Calculated properties

MoZrTiN3 (P3m1) by SevenNet-0 (machine-learned potential) => V/N 10.6 Å³ per atom
Cs2AgBiBr6 (Fm-3m) by PBEsol => theoretical minimum vertical band gap 2.223 eV [experimental value: Cs2AgBiBr6 (Fm-3m): smallest direct gap 2.5 eV (film, optical absorption)]
Ta4WHf2C7 (tantalum tungsten hafnium carbide) (No. 8) by r²SCAN => theoretical E_gap 0.00 eV
TlAuNP (No. 160), 3 GPa by PBE+D3(BJ) => theoretical E_gap 0.00 eV
InGaN2 (indium gallium nitride) (No. 123), keeping the InScN2 lattice by PBE (remark: doubtful) => density of states N(E) averaged over approximately EF ± 0.2 eV 0.133 states/eV per atom
zirconium oxide (No. 137) by HSE06 => theoretical E_gap 5.71 eV [experimental value: band gap 5.8 eV (tetragonal)]
Mo2S3Se (No. 156) by PBE+D3(BJ) => lattice parameter along the a axis 3.179 Å, unit cell dimension c 12.23 Å, ρ_calc 5.696 g cm⁻³, mean NN distance 2.422 Å
Ti2SnO6 (C222) by PBE (remark: doubtful) => harmonic mean of the directional hole effective masses 2.821 m_e